| compound | space group | case | functional | remark | result | lab value |
|---|---|---|---|---|---|---|
| Cu2NiZnTe4 | I-42m | Ag at the Cu position, 1 of 8 replaced | BEEF-vdW | - | average DOS within approximately ±0.4 eV of the Fermi level 0.710 states/eV per atom | - |
| KScS2 | R-3m | (11-20) surface plane, 9.5 Å thin film | HISS | - | calculated direct band gap 3.231 eV | - |
| MoCo2 | P6_3/mmc | - | EAM (force field) | - | G_H 59.49 GPa; E_Hill 160.2 GPa; elastic modulus C11 273.3 GPa; elastic modulus C12 133.4 GPa; elastic modulus C13 121.4 GPa; elastic modulus C33 269.8 GPa | - |
| CdZn5S5Se | Cm | neutral S self-interstitial, 36-atom simulation cell, with respect to the elemental phases | PET-MAD-S 1.6 (machine-learned potential) | - | formation energy E_f 1.71 eV | - |
| chalcopyrite AgAlSe2 | I-42d | In at the Ag position, 1 of 8 replaced | revPBE0 | - | calculated highest occupied to lowest unoccupied eigenvalue gap 1.201 eV | - |
| KTlCu2Cl4 | I222 | (010) surface plane, 14.7 Å thin film | hybrid DFT (HSE06) | - | calculated direct band gap 4.147 eV | - |
| Ba2MgSi2O7 | P-42_1m | - | hybrid DFT (HSE06) | - | lattice parameter along the a axis 8.213 Å; unit-cell edge length c 5.426 Å | a = 8.204, c = 5.406 Å (single crystal, single-crystal X-ray diffraction) |
| Ti2TaMoCo8 | Pmm2 | vanadium at the Ti position (next to 12 Co, 2 Ta and 2 Ti), 1 of 4 replaced | SevenNet-l3i5 (machine-learned potential) | - | substitution energy 0.66 eV | - |
| wurtzite InP | P6_3mc | - | hybrid DFT (HSE06) | - | calculated VBM–CBM gap 1.47 eV | InP (P63mc): band gap 1.42 eV (nanostructure, 300 K, photoluminescence) |
| CdHg5Te6 | P31m | - | PET-OMAD-S (machine-learned potential) | - | incompressibility 38 GPa | - |
| Ga4Al4N5As3 | Cm | neutral Ga vacancy (next to 2 N), 32-atom cell | hybrid DFT (HSE06) | - | average DOS within approximately ±0.4 eV of the Fermi level 0.125 states/eV per atom | - |
| Sr3LiIn2 | P2/m | - | MACE-MPA-0 (machine-learned potential) | - | incompressibility 23 GPa | - |
| CaAu4Cd2 | I4/mmm | (100) surface plane, 3.5 Å thin film | HSE12 | doubtful | average DOS within approximately ±0.2 eV of the Fermi level 0.389 states/eV per atom | - |
| RbKCaH4 | I4mm | (100) surface plane, 4.4 Å thin film | DFT (r2SCAN) | - | E_vac − E_CBM 0.43 eV | - |
| NaLiZnTe2 | P3m1 | - | DFT (PBEsol) | - | volume 25.6 Å3/atom | - |
| VPt2S3Se3 | Cm | 2D slab, 2 layers thick | HSE06+D3(BJ) | doubtful: this k-mesh is coarse for a metal | E_vac − E_CBM 4.70 eV | - |